Calculated properties

At the MS-PBEl level, Fr6O2IBr (P-6m2) shows a calculated minimum direct band gap of 1.752 eV.
At the AM05 level, RhAsSe (Pca21) shows a calculated minimum direct band gap of 1.364 eV.
At the AM05 level, InAlP2 (P-4m2) (+1% biaxial strain in the (001) plane) shows a calculated minimum direct band gap of 1.641 eV. When In0.5Al0.5P (zincblende random alloy, F-43m) is measured, the smallest direct gap is 2.6 eV (film, low-temperature optical absorption).
At the DD-RSH-CAM level, TlK2RbBr4 (P2/m) shows a calculated minimum direct band gap of 6.247 eV.
At the r2SCAN level, Sr2GeSe3 (P-3m1) shows a calculated minimum direct band gap of 1.833 eV.
According to HISS, Hg5SSe4 (R3m) has a calculated minimum direct band gap of 0.211 eV.
According to HSE06, Al4As3Sb (Pmm2) (external pressure of 6 GPa) has a calculated minimum direct band gap of 1.365 eV.
According to r²SCAN+D3(BJ), Nb2Ba2O7 (C2/m) has a calculated minimum direct band gap of 4.824 eV.
According to PBE0, InSbS3 (Cmc21) (-1.2% strain applied along the [010] axis) has a calculated minimum direct band gap of 2.294 eV.
According to HSE06, InLi2Cl3 (Immm) has a calculated minimum direct band gap of 3.918 eV.
According to LDA, zinc aluminum telluride (Fd-3m) has a calculated minimum direct band gap of 0.694 eV.
At the rMGGAC level, InPS2Se2 (P1) (remark: doubtful: the run may have ended in a false, metastable or unconverged electronic or spin state) shows a calculated minimum direct band gap of 3.132 eV.
According to evGW@r²SCAN, PdRb2F2Br2 (Pmm2) has a calculated minimum direct band gap of 5.229 eV.
At the PBEsol level, LuBa2AsO6 (Fm-3m) shows a calculated minimum direct band gap of 3.151 eV.
According to r2SCAN, Cu3CsS2 (C2/m) has a calculated minimum direct band gap of 1.001 eV.
According to TM, hexagonal barium bromide (+3% [1-100] uniaxial strain, lateral dimensions fixed) has a calculated minimum direct band gap of 3.763 eV.
At the AM05 level, Lu2OSeF2 (R-3m) (-2% isotropic strain within the (11-20) plane) shows a calculated minimum direct band gap of 2.935 eV.
According to HSE06, SnGeO2 (P4mm) (-4.5% isotropic strain within the (001) plane) has a calculated minimum direct band gap of 2.734 eV.
According to HISS, ScYNaKSe4 (P2/m) has a calculated minimum direct band gap of 2.914 eV.
According to r2SCAN, LuNaPoTe (R-3m) has a calculated minimum direct band gap of 2.444 eV.
According to RS-DDH, GaInSe2 (P3m1) (+1.5% shear, axes [11-20] and [0001]) has a calculated minimum direct band gap of 1.412 eV.
At the HSE06 level, LuBa2PO6 (Fm-3m) (+0.8% isotropic strain within the (001) plane) shows a calculated minimum direct band gap of 6.245 eV, a strain energy of 1.570 meV/atom and an average in-plane normal stress (+ tensile, − compressive) of 2.472 GPa.
At the PBE0 level, AlGa3As4 (Cm) (in the Ga3AlP4 lattice) shows a calculated minimum direct band gap of 1.788 eV. Experiment gives Ga0.75Al0.25As (alloy, F-43m) a band gap of 1.81 eV (film, 300 K, direct, reflectivity).
According to HSE06+D3(BJ), silver tetrachloroaurate (C2/c) (-1% isotropic strain within the (001) plane) has a calculated minimum direct band gap of 1.927 eV, a strain energy of 0.309 meV/atom and an average in-plane normal stress (+ tensile, − compressive) of -0.200 GPa.
At the LDA level, MgPb3Se2Te2 (R3m) shows a calculated minimum direct band gap of 0.431 eV.
According to DD-RSH-CAM, α-quartz SiO2 (P3221) (at 12 GPa) has a calculated minimum direct band gap of 11.48 eV. As measured, SiO2 (P42/mnm) at ambient pressure has an optical gap of 8.75 eV (single crystal, 290 K, optical absorption threshold).
At the HSE06 level, orthorhombic perovskite lanthanum gallate shows a calculated minimum direct band gap of 5.545 eV. Measurements on it find a band gap of 4.4 eV (orthorhombic perovskite).
According to SCAN, chalcopyrite copper gallium telluride has a calculated minimum direct band gap of 0.472 eV. In the lab, CuGaTe2 (I-42d) shows a band gap of 1.23 eV (chalcopyrite).
According to HSE06, NaK2As (F-43m) has a calculated minimum direct band gap of 1.257 eV.
At the r²SCAN0 level, K3GeSe3 (C2/m) (-3.6% biaxial strain in the (010) plane) shows a calculated minimum direct band gap of 3.820 eV.
According to HSE06, TiAg2BaF8 (P2/m) (external pressure of 8 GPa) has a calculated minimum direct band gap of 3.549 eV.
At the AM05 level, WGaScO6 (P-31c) (in the ScInWO6 lattice) shows a calculated minimum direct band gap of 2.278 eV.